Crystal, Space group, System, Theory, Remark, Result, experiment
WZnCd2O6, "P21/c, no. 14", "Hg substituting for Zn (Hg_Zn), 1 in 4", r2SCAN+D3(BJ)-ATM, -, substitution energy 3.4 eV, -
Rb6Te5Se, "P31m, no. 157", -, vdW-DF2, -, volume 49 Å³/atom, -
ZnTe, "Pmmn, no. 59", "(010) slab, 6.6 Å film", PBEsol, -, electron affinity 3.8 eV, "ZnTe (cubic, F-43m): electron affinity 3.5 eV"
AmCl3, "P63/m, no. 176", -, PBEsol+SOC, -, "largest spin moment on one atom 5.641 μB; largest orbital moment on one atom, in size 1.768 μB", -
PdNiSn, P21/m, -, r2SCAN, -, lattice constant a 3.936 Å; lattice constant b 3.764 Å; lattice constant c 6.402 Å; density 10.06 g/cm³; mean distance to the nearest neighbour 2.603 Å; β of the conventional cell 98.94 °, -
MgLaCu2Al, I-4m2, "(100) surface, 8.3 Å film", TM, doubtful, density of states within about 0.2 eV of the Fermi level 0.874 states/eV per atom, -
Rh3Sr2Sb4, "Fmmm, no. 69", "(001) slab, 6.6 Å film", HSEsol, -, calculated band gap 0.0 eV, -
BiGdO3, "Cm, no. 8", "neutral Gd monovacancy (V_Gd), 30-atom cell", HSE06, -, calculated widest gap near the Fermi level 1.402 eV; calculated gap between filled and empty levels 1.111 eV; net spin moment of the cell 36 μB; largest spin moment on one atom 6.925 μB, "undoped BiGdO3 (fluorite-type cubic, Fm-3m): band gap 2.25 eV (powder, UV-Vis diffuse reflectance)"
Y3Si2, "P4/mbm, no. 127", -, MS-PBEl, doubtful: it includes the strain energy of another functional's geometry, energy of formation -0.7 eV/atom, -
Ni3Pt2Co, "P3m1, no. 156", -, EAM (force field), -, bulk modulus 188 GPa, -
W3Nb4, "R-3m, no. 166", "(0001) slab, 13.0 Å film", HSE06, doubtful: it includes the strain energy of another functional's geometry, surface energy 3.4 J/m2, -
AlZnRhIr, "F-43m, no. 216", -, PBEsol, -, lowest optical phonon at the zone centre (negative if imaginary) 176.7 cm⁻¹, -
SnZrS4, "Pmc21, no. 26", "2D sheet, 1 layer", LDA, -, ionization energy 6.7 eV, -
TiBa2Se4, "I4/mmm, no. 139", "(100) slab, 12.3 Å film", HSE06, doubtful: the cell's symmetry or starting geometry may have kept it from a lower structure, calculated band gap 0.5 eV, -
AlCu3Ti4, "P4mm, no. 99", "Nb substituting for Ti (Nb_Ti) (site 2 of 4), 1 in 16", r2SCAN, -, lattice constant a 2.998 Å; lattice constant c 13.13 Å; mean distance from the doped site to its 14 nearest neighbours 2.915 Å; change in volume per atom 0.323 %, -
Au3HgPt4Zr, "Fmm2, no. 42", -, r2SCAN, -, density 17.97 g/cm³; mean distance to the nearest neighbour 2.808 Å; lattice constant a 4.238 Å; lattice constant b 11.93 Å; lattice constant c 12.16 Å; mean distance from Au to its 12 nearest neighbours 2.883 Å, -